Calculated properties

With DFT-r2SCAN, we obtain for Al3As2Sb (space group Cm, no. 8) (remark: doubtful) an electron effective mass of 0.33 m_e.
With DFT-PBE, we obtain for Mn3Co6Ga2Sn (space group P-3m1) (on the lattice of Mn3Co6Ga2Ge) a magnetic moment of 1.10 μB/atom.
With MACE-MPA-0+D3(BJ) (machine-learned potential), we obtain for BeCd4Zn3Se8 (space group Pm) (remark: without LO-TO splitting) a highest zone-center phonon of 477 cm-1.
Calculations on cubic perovskite lead metastannate with DFT-r2SCAN yield a volume of 13.4 Å³/atom. As measured, PbSnO3 (Fd-3m) has a volume of 15.39 Å³/atom (diffraction).